| crystal | space group | system | functional | remark | result | lab value |
|---|---|---|---|---|---|---|
| Fe | Fm-3m | +1.2% shear strain between [001] and [110] | DFT (PBEsol) | - | calculated band gap E<sub>g</sub> 0.00 eV | unstrained Fe (Im-3m): band gap 0 eV (a metal, no gap) |
| SrTa<sub>2</sub>V<sub>2</sub>O<sub>11</sub> | Cm | - | RS-DDH | - | calculated direct gap E<sub>g</sub>,dir 4.724 eV | - |
| C22H12N2O2S | P-1 | at 1 GPa | HSE06+D3(BJ) | doubtful: the cell isn't fully relaxed | calculated direct gap E<sub>g</sub>,dir 1.512 eV; directional harmonic mean hole mass ⟨1/m<sub>h</sub>*⟩⁻¹ 5.222 m0 | - |
| MnFe<sub>2</sub>Al | P4/mmm | - | r2SCAN meta-GGA | doubtful | elastic tensor component C<sub>44</sub> 95.80 GPa; orbital moment m<sub>orb</sub> of the most strongly magnetic element 0.008 Bohr magnetons; ν (Hill average) 0.363 | - |